In2Se3 (R3m): calculated and measured properties

Volume
- calculated, rev-vdW-DF2: 27.59 Å³/atom
- calculated, r2SCAN+rVV10: 27.3 Å³/atom
- calculated, r2SCANh: 28.16 Å³/atom
- calculated, HSE06+D3: 26.1 Å³/atom
- calculated, r²SCAN: 28.32 Å³/atom
- experiment: 27.25 Å³/atom (diffraction)

Formation energy
- calculated, rev-vdW-DF2: -0.494 eV/atom
- calculated, r2SCANh: -0.719 eV/atom
- calculated, HSE06+D3: -0.634 eV/atom
- calculated, r2SCAN+rVV10: -0.676 eV/atom
- calculated, r²SCAN: -0.688 eV/atom
- experiment: -275.8 kJ/mol, or -0.5717 eV/atom (formation enthalpy, recommended value from an assessment of experiments)

Bulk modulus
- calculated, r²SCAN: 25 GPa
- calculated, r2SCAN+rVV10: 35 GPa
- experiment: 40 GPa (3-layer polytype, powder, synchrotron XRD in diamond anvil cell)

Band gap
- calculated, HSE06 with spin-orbit coupling: 1.29 eV
- calculated, r2SCAN+rVV10: 0.97 eV
- calculated, HSE06: 1.34 eV
- calculated, HSE06+D3: 1.45 eV
- calculated, r2SCANh: 1.49 eV
- calculated, DD-RSH-CAM with spin-orbit coupling: 1.57 eV
- calculated, GW (G₀W₀@r2SCAN): 1.51 eV
- calculated, r²SCAN: 0.98 eV
- calculated, rev-vdW-DF2: 0.36 eV
- experiment: 1.25 eV (alpha (3R), rhombohedral layered, 300 K, scanning tunnelling spectroscopy)
- experiment: 1.4 eV (alpha, layered rhombohedral (3R), photoluminescence)